At the HSEsol level, a Cd-on-Mg substitution (Cd_Mg) in MgYAu2 (space group P63/mmc) (1 in every 8 substituted) shows a density of states N(E) averaged over approximately EF ± 0.4 eV of 0.440 states/eV per atom.
At the MS1 level, an Au-on-Fe substitution (Au_Fe) (next to 6 Ga and 3 U) in U3Fe2PtGa3 (space group P3) (1 in every 6 substituted) (remark: doubtful) shows a density of states N(E) averaged over approximately EF ± 0.4 eV of 1.397 states/eV per atom, a near-EF spin polarization of 55.65 %, a net spin magnetization integrated over the cell of 11.04 μ_B and a maximum local spin moment of 1.759 μ_B.
At the r²SCAN+D3(BJ) level, In2Al5GaTe2Se2S4 (space group Cm) shows a cell volume per atom of 25.7 Å3/atom.
At the DFT-PBEsol level, a Si-on-Ge substitution (Si_Ge) in stannite CZGeS (1 in every 5 substituted) shows a theoretical width of the largest electronic gap close to EF of 0.527 eV and a theoretical HOMO-LUMO energy gap ΔEHL of 0.527 eV. As measured, undoped Cu2ZnGeS4 (stannite, I-42m) has a band gap of 2.25 eV (300 K, direct).
At the BEEF-vdW level, Sb2SSe2 (space group Cm) shows a cell volume per atom of 28.8 Å3/atom.
According to OFR2, the (010) surface of Ti5Ge (space group Cmmm) (6.4 Å film) (remark: doubtful: it includes the strain energy of another functional's geometry) has a surface energy of 2.13 J/m².
According to DFT-r2SCAN, a Nb-on-vanadium substitution (Nb_V) in paramontroseite vanadium(IV) oxide (space group Pnma) (1 in every 8 substituted) has a lattice parameter a of 9.356 Å, a b-axis length of 2.883 Å, a c lattice constant of 4.841 Å, an average bond length at the dopant site (6 nearest neighbors) of 1.997 Å and a ΔV/V (per-atom volumes) of 3.116 %.
At the DFT-PBEsol level, the (100) ordered SrS0.8Se0.2 surface (space group C2/m) (6.1-Å-thick slab) shows an ionization potential (IP) of 3.53 eV.
According to DFT-HSE06, the (100) surface of KCuO2 (potassium cuprate(III)) (space group Cmcm) (8.9-Å-thick slab) has a theoretical min. direct gap of 2.877 eV.
At the HSEsol level, a neutral As vacancy (site 1 of 3) in La2AgCu3As4 (space group P-4m2) (30-atom cell) shows a density of states N(E) averaged over approximately EF ± 0.4 eV of 0.158 states/eV per atom.
According to DFT-r2SCAN, a Se-on-As substitution (Se_As) (site 1 of 2) in ordered AlP0.4As0.6 (space group C2) (8.33% Se doping) has a theoretical width of the largest electronic gap close to EF of 1.781 eV and a theoretical HOMO-LUMO energy gap ΔEHL of 0.000 eV.
At the rVV10 level, a 2D form of NiCO5 (space group P1) (layer number N = 1) (remark: doubtful: the run may have ended in a false, metastable or unconverged electronic or spin state) shows a hole conductivity effective mass (directional harmonic mean) of 1.915 m0 and a maximum local spin moment of 1.092 μ_B.
At the DFT-r2SCAN level, Au substituting for Co in MnCoPtZn (space group F-43m) (1 in 8) shows a density of states N(E) averaged over approximately EF ± 0.4 eV of 0.530 states/eV per atom, a near-EF spin polarization of -28.51 % and a maximum local spin moment of 3.733 μ_B.
According to SCAN+rVV10, Cu2GeS3 (space group Fdd2) (remark: doubtful: it includes the strain energy of another functional's geometry) has a formation energy of -0.44 eV/atom. Experiment gives Cu2GeS3 (Cc) a formation enthalpy of -214 kJ/mol (by electromotive force measurements).
According to DFT-PBEsol, BaPbIn4O8 (space group P2/m) has a cell volume per atom of 16.4 Å3/atom.
According to DFT (LDA), a Co-on-Ni substitution (Co_Ni) in ZrNi2In5 (space group C2/m) (1 in every 8 substituted) (remark: doubtful: it includes the strain energy of another functional's geometry) has a substitution energy of 0.48 eV.